| formula | space group | system | method | remark | result | experiment |
|---|---|---|---|---|---|---|
| chalcopyrite copper gallium telluride | - | - | derived from HSE06, and from the study of doping limits (r2SCAN+rVV10, against HSE06's band edges) | - | separation of the n-type and p-type Fermi-level pinning energies 1.04 eV | - |
| Li15CuTa16O48 | P-1 | (11-1) surface | r2SCAN meta-GGA | - | surface energy 1.0 J m-2 | - |
| Cu4 Ge6 Zr3 | I4/mmm | - | r2SCAN meta-GGA | - | E$_{form}$ -0.5 eV atom⁻¹ | - |
| Al3 Co1 Hf2 (10-11) surface | P6$_3$/mmc | - | r2SCAN meta-GGA | - | surface energy 2.0 J m-2 | - |
| N2 O1 Zr6 | Pnnm | face: (1 0 0) | r2SCAN meta-GGA | - | γ_(100) for the most stable termination 1.81 J m-2; work function of the most stable (100) termination 4.01 eV | - |
| SrZr3N4 | I4/mmm | (100) surface | RPBE | - | ΔE_C (RPBE) 2.97 eV | - |
| ordered Sb$_2$Te$_{1.5}$Se$_{1.5}$ | Cm | - | rev-vdW-DF2 | - | E$_{form}$ -0.2 eV atom⁻¹ | - |
| Hf1 O16 Sn7 | Immm | - | r2SCANh | - | V/N 12 Å³ per atom | - |
| In1 Mg1 Sm1 | P-62m | - | r2SCAN meta-GGA | - | V/N 26 Å³ per atom | volume = 26.23 Å³/atom (diffraction) |
| Al1 Ga2 Ti2 (310) surface | P4/m | - | r2SCAN meta-GGA | - | work function 4.1 eV | - |
| Co1 Na1 O6 Sm1 W1 | P2$_1$ | - | r2SCAN+U+rVV10 | - | V/N 12 Å³ per atom | - |
| Fe1 Ir1 O6 Sr2 | P-1 | - | r2SCAN meta-GGA | - | E$_{form}$ -2.1 eV atom⁻¹ | - |
| Hf4 N5 Sc1 | R-3m | carbon in an interstitial position (C$_{\mathrm{i}}$) | r2SCAN meta-GGA | with one N atom pushed out of its site | E$_{bind}$ (single C interstitial) -4.08 eV; volume change on inserting one C atom 11.9 Å^3 | - |
| B7 Ga24 N32 Re1 | P1 | - | r2SCAN meta-GGA | - | V/N 10 Å³ per atom | - |
| NaBS2 | R-3c | - | r2SCAN+rVV10 | - | V/N 20 Å³ per atom | volume = 20.65 Å³/atom (diffraction) |
| Co1 Fe3 Ga1 (20-1) surface | Cm | - | r2SCAN meta-GGA | - | surface energy 2.0 J m-2 | - |